DFT-HSE06 run on RbPbH2 in C2 finished: calculated Eg = 2.00 eV
DFT-HSE06 run on Sb2GeS in I-42d finished: calculated Eg = 0.00 eV
DFT-HSE06 run on YSc2InN4 in Pmmm finished: calculated Eg = 1.73 eV
PBEsol+DMFT run on Mn2CoAl in F-43m, ε_[001] = +1%, uniaxial finished: calculated Eg = 0.00 eV
optB88-vdW run on AgBSe2 in I-42d finished: calculated Eg = 1.61 eV
DD-RSH-CAM run on ErLuV2O8 in I-4 finished: calculated Eg = 5.21 eV [measured: Lu0.5Er0.5VO4 (alloy, I41/amd): band gap 3.68 eV (diffuse reflectance)]
DFT-PBEsol run on YVSe4 in I41/amd finished: calculated Eg = 0.22 eV
TM run on inverse perovskite Sr3PbO finished: calculated Eg = 0.00 eV
r2SCAN+SOC run on AlB2-type NbB2 in P6/mmm finished: calculated Eg = 0.00 eV [measured: band gap 0 eV (a metal, no gap)]
HSE06@PBE run on MgGeN2 in R-3m, ε_[11-20] = +0.5%, uniaxial finished: calculated Eg = 3.56 eV [measured: MgGeN2 (Pna21): band gap 4.28 eV (film, optical transmittance)]
DFT (LDA) run on SrTa2O6 in P-31m finished: calculated Eg = 4.33 eV [measured: SrTa2O6 (Pnma): band gap 4.4 eV (powder, diffuse-reflection absorption spectroscopy)]
DFT-PBEsol run on YCu4Ag in F-43m finished: calculated Eg = 0.00 eV
HSE06+D3(BJ) run on ordered In0.5Ga0.5Se in R3m finished: calculated Eg = 1.32 eV
DFT-HSE06 run on AgBS2 in I-42d, -2% biaxial strain parallel to (001) finished: calculated Eg = 3.00 eV
DFT-HSE06 run on zinc-blende BP in F-43m finished: calculated Eg = 2.01 eV [measured: band gap 2.0 eV (adamantine, 300 K)]
HLE17 run on RbCdInCl6 in P312 finished: calculated Eg = 4.36 eV
M08-SO run on RaSrBr4 in R-3m, +3% biaxial strain parallel to (0001) finished: calculated Eg = 6.28 eV
HSE06+D3(BJ) run on C6H4ClNO2 in P1, 4 GPa finished: calculated Eg = 3.88 eV
MS-PBEl run on ordered Mg0.4Cd0.2Zn0.4Se in I-4m2 finished: calculated Eg = 1.94 eV
MS1 run on CaOsPtSi2 in I-4m2 finished: calculated Eg = 0.00 eV
DFT (LDA) run on Li3YSc2S3Te3 in P31m, +0.8% biaxial strain parallel to (10-10) finished: calculated Eg = 1.03 eV
evGW@r2SCAN run on GeSi2 in P-3m1 finished: calculated Eg = 1.11 eV
DFT-r2SCAN run on K2BiIO6 in Fm-3m (remark: doubtful: two programs disagree under PBEsol) finished: calculated Eg = 1.74 eV
rMGGAC run on SnC in P42/mnm, ε_[001] = +1%, uniaxial (remark: doubtful: the run may have ended in a false, metastable or unconverged electronic or spin state) finished: calculated Eg = 1.56 eV
DFT-HSE06 run on ordered NbRh2Zn0.5Hg0.5 in Cmmm finished: calculated Eg = 0.00 eV
optB86b-vdW run on Pd5In in P-6m2 finished: calculated Eg = 0.00 eV
DFT-r2SCAN run on Rb3ClI2 in P-3m1 finished: calculated Eg = 4.38 eV
DFT-HSE06 run on CrNi3Zn2 in P4/mmm finished: calculated Eg = 0.00 eV
HISS run on Na2Ga2O2SSe in Pm, +1% biaxial strain parallel to (001) finished: calculated Eg = 4.05 eV
MS-B86bl run on SiO2 in Pnma finished: calculated Eg = 6.31 eV [measured: SiO2 (phase not stated): band gap 9.0 eV (indirect)]
GW (G0W0@HSE06) run on CsMg4Sb3 in P4/mmm, 2 GPa finished: calculated Eg = 1.50 eV
DFT-r2SCAN run on IrCu2Ga in P4/mmm finished: calculated Eg = 0.00 eV